DFT results

Q: What does r²SCAN give for Cu substituting for Zn (site 2 of 2) in MgCd3Zn2O6 [P3m1] (25% Cu)?
A: The theoretical energy of the lowest unoccupied state relative to the highest occupied state is 0.000 eV.

Q: What does GGA-PBEsol give for the (10-10) surface of HfN [P63/mmc] (10.9 Å film)?
A: The E_surf is 2.57 J m-2.

Task: estimate the r²SCAN result for a Sb-on-Si substitution (Sb_Si) (next to 4 Si) in Si3C [P-4m2, no. 115] (Sb doping level: 3.33%).
Answer: a-axis length 3.450 Å, length of lattice vector c 5.012 Å, mean dopant-site bond length (CN = 4) 2.466 Å and relative change in mean atomic volume 1.565 %

Q: What does GGA-PBEsol give for Sr2Ca2Bi2O [Imm2, no. 44]?
A: The a-axis length is 4.782 Å, the lattice parameter b is 4.874 Å, the length of lattice vector c is 17.16 Å, the ρ_calc is 5.725 g/cc, the average nearest-neighbor distance is 2.775 Å and the shortest interatomic distance is 2.366 Å.

Task: estimate the GGA-PBEsol result for the LaSi2TaO8(1 0 0) surface [I-4m2, no. 119] (3.4 Å thin film).
Answer: average nearest-neighbor distance 1.729 Å, film thickness (nucleus to nucleus) 2.597 Å and shortest interatomic distance 1.611 Å

Q: What does GGA-PBEsol give for the neutral Cu self-interstitial (Cu_i) in CuP2 [P2_1/c, no. 14] (24-atom simulation cell)?
A: The theoretical width of the largest electronic gap close to EF is 0.393 eV and the theoretical energy of the lowest unoccupied state relative to the highest occupied state is 0.000 eV.
When undoped CuP2 (P21/c) is measured, the band gap is 1.55 eV (optical absorption edge at room temperature).

Q: What does SevenNet-l3i5+D3(BJ) (machine-learned potential) give for BaTa2O6 [Pbam, no. 55]?
A: The Voigt–Reuss–Hill shear modulus is 65.47 GPa and the E_Hill is 167.8 GPa.

Q: What does GGA-PBEsol give for the α-Sn(0 0 1) surface (slab thickness 9.8 Å, H-passivated)?
A: The distance between the slab's top and bottom atomic planes, not counting H is 8.045 Å and the minimum interatomic distance excluding H atoms is 2.807 Å.

Task: estimate the GGA-PBE result for WAl5 [P6_322, no. 182].
Answer: a-axis length 4.912 Å and length of lattice vector c 8.881 Å

Task: estimate the PBE0 result for In3GaAlAs5 [Cm, no. 8].
Answer: theoretical width of the largest electronic gap close to EF 1.361 eV and theoretical energy of the lowest unoccupied state relative to the highest occupied state 1.361 eV

Task: estimate the GGA-PBEsol result for Zn2SnGeO6 [C2/m, no. 12].
Answer: B0 127 GPa

Q: What does LDA give for a sheet of Hf2SSe3 [Pm] (2 layers)?
A: The VBM depth below vacuum is 5.86 eV.

Task: estimate the MS2 result for a (110) surface slab of Ta (≈9 Å thick, Ta → Nb substitution at the outermost Ta sites).
Answer: density of states within about 0.2 eV of the Fermi energy 1.223 states/eV per atom

Q: What does rev-vdW-DF2 give for the TaWN2(11-20) surface [P-6m2, no. 187] (4.3 Å thin film) (remark: doubtful: it includes the strain energy of another functional's geometry)?
A: The E_surf is 2.89 J m-2.

Task: estimate the GGA-PBE result for Pd3Zn [P6_3/mmc, no. 194].
Answer: density of states within about 0.2 eV of the Fermi energy 1.067 states/eV per atom

Task: estimate the GGA-PBEsol result for the neutral O vacancy (V_O) in BaSrO2 [C2/m, no. 12] (36-atom supercell under -3.6% (11-20) biaxial strain ({110} of the parent cubic lattice)) (remark: doubtful: the moment doesn't fit the electron count, so bands are partly filled on this k-mesh).
Answer: total spin moment ms of the cell 1.111 μB and maximum local spin moment 0.037 μB